Computed values

orthorhombic NiV2O6 (Amm2), Ti incorporated on the vanadium sublattice (Ti_V) (7-fold site), 1 of 8 replaced; HSE; computed widest gap near the Fermi level: 1.654 eV; computed gap between filled and empty levels: 0.084 eV; net spin moment of the cell: 6.999 μB; largest spin moment on one atom: 1.704 μB
Mg2NbIr (F-43m), neutral Ir vacancy, 64-atom cell; HSE; computed widest gap near the Fermi level: 0.416 eV; computed gap between filled and empty levels: 0.000 eV
open-framework Si (Si24) (Cmcm), substitutional Mo dopant (Mo_Si) (site 3 of 3), 1 of 36 replaced; HISS; computed widest gap near the Fermi level: 0.990 eV; computed gap between filled and empty levels: 0.990 eV; net spin moment of the cell: 2 μB; largest spin moment on one atom: 1.657 μB [observed: undoped Si (orthorhombic o-Si24 (CAS zeolite type), Cmcm): band gap = 1.3 eV (quasidirect, approximate)]
monoclinic Ba2P7Br (P21/m), I incorporated on the Br sublattice (I_Br), 1 of 4 replaced; HSE; computed widest gap near the Fermi level: 2.383 eV; computed gap between filled and empty levels: 2.383 eV
hexagonal perovskite Ba5Nb4O15; WC; computed widest gap near the Fermi level: 2.759 eV; computed gap between filled and empty levels: 2.759 eV [observed: band gap = 3.59 eV (powder, UV-vis diffuse reflectance)]
Ta2O5 (Cmmm), Y substituting for Ta, 1 in 8; HSE; computed widest gap near the Fermi level: 2.990 eV; computed gap between filled and empty levels: 0.184 eV; net spin moment of the cell: 2 μB; largest spin moment on one atom: 0.558 μB [observed: undoped Ta2O5 (Amm2): band gap = 4.0 eV (powder, diffuse reflectance)]
wolframite-type MgWO4, Ag incorporated on the W sublattice (Ag_W), 1 of 4 replaced; r²SCAN; computed widest gap near the Fermi level: 2.102 eV; computed gap between filled and empty levels: 0.000 eV [observed: undoped MgWO4 (P2/c): band gap = 4.95 eV (77 K, excitation threshold of thermally stimulated luminescence)]
triclinic AgSe2O5 (P-1), Zn incorporated on the Ag sublattice (Zn_Ag), 1 of 4 replaced; LDA; computed widest gap near the Fermi level: 1.306 eV; computed gap between filled and empty levels: 0.000 eV
2H-WS2 (P63/mmc), Se incorporated on the S sublattice (Se_S), 1 of 16 replaced; DD-r2SCANH; computed widest gap near the Fermi level: 1.554 eV; computed gap between filled and empty levels: 1.554 eV [observed: undoped WS2 (2H, P63/mmc): band gap = 1.35 eV]
monoclinic Lu2GeSiO7 (Cm), Ga incorporated on the Si sublattice (Ga_Si), 1 of 4 replaced; HSE; computed widest gap near the Fermi level: 3.837 eV; computed gap between filled and empty levels: 2.042 eV; net spin moment of the cell: 1 μB; largest spin moment on one atom: 0.748 μB
Zn3Ga2Se6 (R3), neutral Ga vacancy (site 1 of 2), 44-atom cell; HSE; computed widest gap near the Fermi level: 1.645 eV; computed gap between filled and empty levels: 0.146 eV; net spin moment of the cell: 3 μB; largest spin moment on one atom: 0.466 μB
orthorhombic CsCuS (Cmcm), neutral missing Cs atom (v_Cs), 36-atom host supercell; DD-r2SCANH (remark: doubtful: the k-mesh, or the interpolation on it, may be too coarse); computed widest gap near the Fermi level: 2.387 eV
wurtzite ZnS, Ca incorporated on the Zn sublattice (Ca_Zn), 1 of 18 replaced; r2SCAN+D3(BJ); computed widest gap near the Fermi level: 2.809 eV; computed gap between filled and empty levels: 2.809 eV [observed: undoped ZnS (2H, P63mc): band gap = 3.91 eV (2 K, gap at Gamma)]
rhombohedral ordered Cd0.4Zn0.6Se (R3m), neutral missing Se atom (v_Se) (site 2 of 5), 40-atom host supercell; HSE12; computed widest gap near the Fermi level: 2.157 eV; computed gap between filled and empty levels: 2.157 eV
tetragonal VMoO5 (P4/n); N12; computed widest gap near the Fermi level: 1.604 eV; computed gap between filled and empty levels: 0.066 eV [observed: optical gap = 0.9 eV (direct allowed extrapolation, lower of two edges, photoacoustic spectroscopy)]
rhombohedral ordered In0.25Ga0.75N (R3m); GGA-PBEsol; computed widest gap near the Fermi level: 0.554 eV; computed gap between filled and empty levels: 0.554 eV [observed: In0.25Ga0.75N (alloy, P63mc): band gap = 2.55 eV (film, 105 nm, 295 K, optical transmission)]
orthorhombic Al6As5Sb (C222); LDA; computed widest gap near the Fermi level: 1.212 eV; computed gap between filled and empty levels: 1.212 eV
Se2S (P21), As substituting for Se (site 2 of 2), 1 in 24; PBE0 (remark: doubtful); computed widest gap near the Fermi level: 1.934 eV
monoclinic KHTeOF4 (P21), neutral missing F atom (v_F) (site 3 of 4), 32-atom host supercell; r2SCAN0 (remark: doubtful); computed widest gap near the Fermi level: 3.385 eV
tetragonal TaP (I41md), Nb incorporated on the Ta sublattice (Nb_Ta), dopant: Nb, 5.56%; B3PW91 (remark: doubtful); computed widest gap near the Fermi level: 0.399 eV; computed gap between filled and empty levels: 0.399 eV [observed: undoped TaP (I41md): band gap = 0 eV (metallic, no gap)]
monoclinic Tl2SnF2Cl4 (C2/m); SG4; computed widest gap near the Fermi level: 2.919 eV; computed gap between filled and empty levels: 2.919 eV
Cd5Hg3Se4Te4 (Pm); B1WC; computed widest gap near the Fermi level: 0.525 eV; computed gap between filled and empty levels: 0.525 eV
orthorhombic Mg2PbSnSe4 (Pmm2); HSE; computed widest gap near the Fermi level: 1.134 eV; computed gap between filled and empty levels: 1.134 eV
monoclinic Mg2CdZnTe4 (Cm), As incorporated on the Te sublattice (As_Te) (next to 2 Cd, 1 Mg and 1 Zn), 1 of 16 replaced; HSE; computed widest gap near the Fermi level: 2.051 eV; computed gap between filled and empty levels: 0.000 eV
rhombohedral MnO (R-3m), Ag incorporated on the Mn sublattice (Ag_Mn), -3.6% biaxial strain in the (0001) plane, 1/14 doping; HSE; computed widest gap near the Fermi level: 1.676 eV; computed gap between filled and empty levels: 0.000 eV; net spin moment of the cell: 4 μB; largest spin moment on one atom: 4.509 μB [observed: undoped MnO (Fm-3m): band gap = 3.6 eV (298 K)]
α-SrTa2O6, Ag incorporated on the Sr sublattice (Ag_Sr), 1 of 4 replaced; HSE; computed widest gap near the Fermi level: 2.628 eV; computed gap between filled and empty levels: 1.295 eV; net spin moment of the cell: 1 μB; largest spin moment on one atom: 0.483 μB [observed: undoped SrTa2O6 (orthorhombic, Pnma): band gap = 4.4 eV]
LiScF4 (I41/a); r2SCANh; computed widest gap near the Fermi level: 8.263 eV; computed gap between filled and empty levels: 8.263 eV
monoclinic Al4N3P (Pm), neutral P-on-Al antisite defect (P_Al) (site 2 of 4), 32-atom host supercell; HSE; computed widest gap near the Fermi level: 1.815 eV; computed gap between filled and empty levels: 1.815 eV
trigonal ZrTiSnS6 (P3m1); HSE06+D3(BJ); computed widest gap near the Fermi level: 1.242 eV; computed gap between filled and empty levels: 1.242 eV
monoclinic YSc4AlN6 (Pm); HSE; computed widest gap near the Fermi level: 1.222 eV; computed gap between filled and empty levels: 1.222 eV
Lu2Si2O7 (P21/c); DD-r2SCANH; computed widest gap near the Fermi level: 8.387 eV; computed gap between filled and empty levels: 8.387 eV [observed: Lu2Si2O7 (C2/m): optical gap = 7.15 eV (10 K, exciton peak in synchrotron VUV luminescence excitation)]
MgV2O5 (Cmcm); rev-vdW-DF2+U+SOC (remark: doubtful); computed widest gap near the Fermi level: 2.266 eV